First-principles data

Experimentally, WS2 (P63/mmc) has a band gap of 1.38 eV. At the DD-r2SCANH with spin-orbit coupling level, tungsten disulfide (space group R-3m, #166) shows a theoretical electronic band gap of 1.7 eV.